Computed values

At the PET-OMAD-S+D3(BJ) (machine-learned potential) level, CaGa4O7 (C2/c) (-1% biaxial strain in the (001) plane) shows an atomic volume of 13.1 Å³ per atom. As measured, unstrained CaGa4O7 (C2/c) has a volume of 13.36 Å³/atom (diffraction). According to DFT-PBE, Ag$_2$CaHfSn$_4$ (No. 123) (uniaxial [110] strain of -1%) has an atomic volume of 23.3 Å³ per atom. At the PBE+D3(BJ) level, GaSbSe$_2$Te (No. 160) shows an atomic volume of 25.4 Å³ per atom. At the CHGNet 0.3.0 (machine-learned potential) level, PbZrO3 (Pnma) shows an atomic volume of 14.6 Å³ per atom. Measurements on PbZrO3 (Pbam) find a volume of 14.25 Å³/atom (300 K, diffraction). According to PET-OMat-S (machine-learned potential), Li4ZrTiSi2O10 (P4mm) (+1.2% biaxial strain in the (001) plane) has an atomic volume of 10.9 Å³ per atom. According to DFT-r2SCAN, CuW (No. 129) has an atomic volume of 14.1 Å³ per atom. According to revPBE, Pb2SnTiO6 (P4/mmm) has an atomic volume of 13.7 Å³ per atom. According to MACE-MPA-0 (machine-learned potential), O$_3$RuSr (No. 12) ((100)-plane biaxial strain: -2%) has an atomic volume of 13.1 Å³ per atom. Measurements on unstrained O3RuSr (Pnma) find a volume of 12.08 Å³/atom (diffraction). According to rigid-ion Morse (force field), SnGeSi4O12 (C2) has an atomic volume of 14.1 Å³ per atom. According to DFT-PBEsol, cubic RbPbBr3 (Pm-3m) has an atomic volume of 40.4 Å³ per atom. At the DFT-PBEsol level, AuCu$_5$Sn$_6$ (No. 164) (external pressure of 8 GPa) shows an atomic volume of 17.7 Å³ per atom. According to PBE+D3(BJ), AsB$_4$N$_3$ (No. 25) has an atomic volume of 10.9 Å³ per atom. According to DFT-PBEsol, B$_2$Co$_3$Pd (No. 42) (uniaxial [001] strain of -1.5%) has an atomic volume of 9.2 Å³ per atom. According to DFT-PBEsol, Sr2FeO3Cl (P4/nmm) (-1.5% uniaxial strain along [110]) has an atomic volume of 15.3 Å³ per atom. In the lab, unstrained Sr2FeO3Cl (P4/nmm) shows a volume of 15.72 Å³/atom (diffraction). According to DFT-PBE, B$_3$CrP (No. 14) has an atomic volume of 9.1 Å³ per atom. At the DFT (LDA) level, Se$_3$W (No. 191) shows an atomic volume of 31.8 Å³ per atom. According to SevenNet-0 (machine-learned potential), B27-BTi has an atomic volume of 10.6 Å³ per atom. In the lab, BTi (Pnma) shows a volume of 10.67 Å³/atom (diffraction). According to DFT-PBEsol, CrMoN$_2$ (No. 194) (remark: doubtful) has an atomic volume of 8.9 Å³ per atom. At the DFT-PBEsol level, RbMnSb (P4/nmm) (-1.5% biaxial strain in the (001) plane) shows an atomic volume of 29.3 Å³ per atom. In experiments on unstrained RbMnSb (P4/nmm), the volume is 31.60 Å³/atom (diffraction). At the PET-OMAD-S (machine-learned potential) level, rhombohedral LiNbO$_3$ (No. 161) shows an atomic volume of 10.5 Å³ per atom. When it is measured, the volume is 10.62 Å³/atom (293 K, diffraction). At the PET-OMAD-S (machine-learned potential) level, ordered WGe$_{0.5}$Si$_{1.5}$ (No. 65) shows an atomic volume of 13.8 Å³ per atom. According to EAM (force field), CoAg2Cu2 (R3m) (+1% biaxial strain in the (0001) plane) has an atomic volume of 14.4 Å³ per atom. At the DFT (LDA) level, 2H-SeZn shows an atomic volume of 21.7 Å³ per atom. Measurements on SeZn (P63mc) find a volume of 22.39 Å³/atom (diffraction). At the DFT (LDA) level, γ-CMo (uniaxial [0001] strain of -1%) shows an atomic volume of 9.9 Å³ per atom.